Computed values

Task: estimate the HSE06 result for tetragonal Sr4LaZn in P4/mmm, No. 123.
Answer: calculated VBM–CBM gap 0.0 eV

Q: What does HSE06 give for rhombohedral NaLiCo2O4 in R-3m, No. 166 ((1+1) SL)?
A: The calculated VBM–CBM gap is 4.1 eV.

Q: What does HSE06+D3(BJ) give for monoclinic B2S2O9 in C2, No. 5?
A: The calculated VBM–CBM gap is 9.3 eV.

Task: estimate the PBEsol result for rhombohedral KNa2Au3BiSb in R3m, No. 160.
Answer: calculated VBM–CBM gap 0.0 eV

Q: What does PBE0 give for monoclinic AlIn3P3Sb in Pm, No. 6?
A: The calculated VBM–CBM gap is 1.5 eV.

Task: estimate the r²SCAN result for orthorhombic Ru3Al5 in Amm2, No. 38.
Answer: calculated VBM–CBM gap 0.0 eV

Q: What does r2SCAN+SOC give for Y2CuTe in R3m?
A: The calculated VBM–CBM gap is 0.0 eV.

Task: estimate the r²SCAN result for antiperovskite Ca3PbO.
Answer: calculated VBM–CBM gap 0.2 eV

Task: estimate the vdW-DF-C09 result for WPd4 in I4/m (on the lattice of WNi4).
Answer: calculated VBM–CBM gap 0.0 eV

In the lab, In (I4/mmm) shows a band gap of 0 eV (a metal, no gap).
Q: What does HSE06 give for In in I4/mmm?
A: The calculated VBM–CBM gap is 0.0 eV.

Task: estimate the HSE06 result for triclinic Ge2Al3GaO8 in P1, No. 1.
Answer: calculated VBM–CBM gap 5.1 eV

Measurements on unstrained SrRu2O6 (P-31m) find a band gap of 0.4 eV (single crystal, 10 K, Ru L3 RIXS).
Q: What does PBEsol give for trigonal SrRu2O6 in P-31m, No. 162 (under +1.5% shear between [1-100] and [0001])?
A: The calculated VBM–CBM gap is 0.0 eV.

Task: estimate the PBEsol+DMFT result for hexagonal Nb3W3Ge2Si in P-62m, No. 189.
Answer: calculated VBM–CBM gap 0.0 eV

Q: What does HSE06@PBE give for rock-salt BaTe in Fm-3m (+3% biaxial strain in the (110) plane)?
A: The calculated VBM–CBM gap is 2.1 eV.

Measurements on unstrained YVO4 (I41/amd) find a band gap of 3.5 eV (host of activated phosphor).
Q: What does WC give for zircon-type YVO4 ((001) in-plane biaxial strain of -4.5%)?
A: The calculated VBM–CBM gap is 2.9 eV.

In experiments on unstrained Cs2AgBiBr6 (cubic double perovskite, Fm-3m), the band gap is 2.22 eV (powder, UV-Vis absorption).
Task: estimate the PBEsol result for Cs2AgBiBr6 in Fm-3m (+0.5% biaxial strain in the (001) plane).
Answer: calculated VBM–CBM gap 1.1 eV